crystal; symmetry; case; theory; remark; result; experimental value
Ba2O6PbSn; Fm-3m, cubic; biaxial ε_∥ = -1%, (001) plane; DFT (PBE); -; "strain energy 2.729 meV/atom; mean in-plane normal stress in the tension-positive convention -2.628 GPa"; -
Sc4InN5; R-3m; +1.5% biaxial strain in the (10-10) plane, other dimensions held; PET-MAD-S 1.6 (machine-learned potential); -; "strain energy 7.738 meV/atom; mean in-plane normal stress in the tension-positive convention 6.862 GPa"; -
ordered Ge0.5Si0.5O2; I-4, tetragonal; -; DFT (PBEsol); -; conduction-band effective mass 0.55 mₑ; -
CdMgO4Pb2; P4mm, tetragonal; -; rev-vdW-DF2; doubtful; directional harmonic mean hole mass ⟨1/m_h*⟩⁻¹ 0.935 mₑ; -
C7Ta5W2; R-3m, rhombohedral; -; DFT (r2SCAN); -; atomic volume 11 Å3/atom; -
CNZr3; R3c, rhombohedral; -; DFT (PBEsol); -; N(E) within ~0.2 eV of E_F 0.741 states/eV per atom; -
cubic barium zirconium oxide; Pm-3m, cubic; -; MACE-MPA-0+D3(BJ) (machine-learned potential); -; atomic volume 15 Å3/atom; volume = 14.73 Å³/atom (diffraction)
Co6Ge3HfSi3; P-6m2, hexagonal; -; PET-OMat-S (machine-learned potential); -; wavenumber of the lowest-lying optical phonon at the Brillouin zone centre (negative if imaginary) -83.49 cm^-1; -
O4Se3; Pmmm, orthorhombic; -; PBE+D3(BJ); -; ΔE_f -0.2 eV/atom; -
AuPtSn8; C222, orthorhombic; -; DFT (r2SCAN); -; N(E) within ~0.2 eV of E_F 0.363 states/eV per atom; -
In2NiSn; Fm-3m, cubic; -; DFT (PBE); -; "N(E) within ~0.2 eV of E_F 0.605 states/eV per atom; mean Fermi velocity ⟨v_F⟩ 5.899 10⁵ m/s"; -
C4La2Mn5; Fmmm, orthorhombic; -; DFT (PBE); -; magnetic moment 0.4 μB per atom; -
Ni3PtSi4; Cmc21, orthorhombic; -0.8% uniaxial strain parallel to [010]; PET-OMAD-S (machine-learned potential); -; atomic volume 13 Å3/atom; -
hafnium(IV) selenide (HfSe2); -; nanosheet, biaxially strained in plane by +4%; DFT (PBEsol); -; EA 4.9 eV; -
ordered Hf0.5Ti1.5N; Amm2, orthorhombic; biaxial ε_∥ = +1%, (010) plane; DFT (PBEsol); -; "N(E) within ~0.2 eV of E_F 0.489 states/eV per atom; strain energy 3.797 meV/atom; mean in-plane normal stress in the tension-positive convention 4.717 GPa"; -
BiCe2O2; I4/mmm, tetragonal; biaxial ε_∥ = -1.5%, (100) plane; PET-OMat-S (machine-learned potential); -; "strain energy 3.410 meV/atom; mean in-plane normal stress in the tension-positive convention -1.772 GPa"; -
Cd3Cu2MgO6; P3m1, trigonal; -; SevenNet-l3i5 (machine-learned potential); without LO-TO splitting; highest-frequency Γ mode without LO–TO splitting 508 cm^-1; -
MgAu4Sn; F-43m; -; MACE-MPA-0 (machine-learned potential); -; incompressibility 84 GPa; -
monoclinic disodium carbonate; -; biaxial ε_∥ = +1.5%, (001) plane; DFT (PBE); -; calculated minimum direct band gap 3.851 eV; -
AlB4N5; R3m; -; PET-MAD-S 1.6 (machine-learned potential); -; "modulus of rigidity (Hill average) 240.8 GPa; Hill Young's modulus E_H 574.2 GPa; stiffness matrix element C11 673.5 GPa; stiffness matrix element C12 133.4 GPa; stiffness matrix element C13 79.88 GPa; stiffness matrix element C33 877.7 GPa"; -
HoRhCoIn4; Pnma; -; DFT (PBE); -; "lattice constant a 18.08 Å; b lattice parameter 4.432 Å; unit-cell parameter c 7.211 Å"; -
CuO2Sn; Pm, monoclinic; -; PBE+D3(BJ); -; average distance from the Cu site to its 4 nearest neighbors 2.073 Å; -
HgTe; P3221; -; DFT (PBE); doubtful; density 8.138 g/cc; HgTe (coloradoite, F-43m): density = 8.0855 g/cm³ (X-ray)
ordered Hf0.25Zr0.75O2; Pmm2, orthorhombic; biaxial ε_∥ = -2%, (100) plane; DFT (PBEsol); -; "lattice constant a 3.637 Å; b lattice parameter 7.012 Å; unit-cell parameter c 5.061 Å; density 7.465 g/cc; average nearest-neighbour interatomic distance 2.071 Å; shortest bond length from Zr to its first coordination sphere 2.061 Å"; -